formula; space group; system; theory; energy of Mn²⁺'s emission [eV]
Sr2MgTaO5F; Cm; ion: Mn2+; a hybrid's calculation of manganese's light (HSE06 ΔSCF on r2SCAN+U's structure, scaled to measurement); 1.63
Ca2ThMoO4(AsO4)(PO4); I4_1md; -; a hybrid's calculation of manganese's light (HSE06 ΔSCF on r2SCAN+U's structure, scaled to measurement); 2.33
SrCdB2O5; P21/c; -; a hybrid's calculation of manganese's light (HSE06 ΔSCF on r2SCAN+U's structure, scaled to measurement); 1.91
MgAl2O4; I41/amd; -; a hybrid's calculation of manganese's light (HSE06 ΔSCF on r2SCAN+U's structure, scaled to measurement); 2.23